compound; symmetry; system; functional; remark; result; expt.
AuIn2; Fm-3m; -; r2SCAN meta-GGA; -; volume 23.7 Å3/atom; volume 22.91 Å³/atom (diffraction)
BeCdSn2As4; I-4; -; TASK; -; mh* (harmonic average over directions) 0.144 m_0; -
Hg5Se2Te3; R3m; -; r2SCAN meta-GGA; -; "length of lattice vector a 4.543 Å; lattice parameter c 55.52 Å; mass density 7.750 g/cc; average nearest-neighbor distance 2.755 Å; smallest first-neighbour distance of selenium 2.670 Å; longest center-to-vertex distance in the Se coordination polyhedron 2.737 Å"; -
Hg3ZnSeS2Te; Cm; -; r2SCAN meta-GGA; -; "average distance between S and its 4 nearest neighbours 2.547 Å; average distance between Se and its 4 nearest neighbours 2.633 Å"; -
HfIr2B2; I4/mmm; -; HSE06 hybrid DFT; without LO-TO splitting; highest optical phonon frequency at Γ 614 cm-1; -
BaPb3S4; Cmmm; -1.6% uniaxial strain along [010]; PET-MAD-S 1.6 (machine-learned potential); -; "energy difference ΔE with respect to the unstrained lattice 2.948 meV atom⁻¹; σ (uniaxial, tension positive) -2.115 GPa"; -
InAl3N3As; Pm; at 16 GPa; LAK; -; theoretical Eg^dir 0.189 eV; -
Mn4Pt4BiSb3; P-43m; -; GGA-PBEsol; -; "second-order elastic constant C44 37.00 GPa; maximum site-projected spin moment 3.938 μB; Voigt-Reuss-Hill Poisson ratio ν_VRH 0.390; isotropic aggregate VP 3.790 km s⁻¹; transverse sound velocity vt of the polycrystalline aggregate 1.611 km s⁻¹; θD^el 200.7 K"; -
ScTaN2O; Ima2; -; DSH+SOC; -; theoretical band gap Eg 2.10 eV; -
La2NiZn; Amm2; at 1.5 GPa; r2SCAN meta-GGA; -; lowest Γ-point phonon frequency excluding acoustic modes (imaginary reported as negative) 54.14 cm-1; -
Cs2RbInF6; R-3; -; vdW-DF; -; electron effective mass m* 0.60 m_0; -
Ca2PCl; R-3m; -; GLLB-SC; -; mh* (harmonic average over directions) 0.847 m_0; -
VRu2Mg; Fm-3m; at 10 GPa; MS2; -; volume 13.2 Å3/atom; -
InGa2AlP4; I-4; -; DFT-LDA; -; theoretical band gap Eg 1.51 eV; -
Mg4IrCu; I422; -; r2SCAN meta-GGA; -; theoretical band gap Eg 0.00 eV; -
AlRhH6; R-3m; -; revTPSS; -; mean density of states in a window of roughly ±0.2 eV centred on EF 0.132 states/eV per atom; -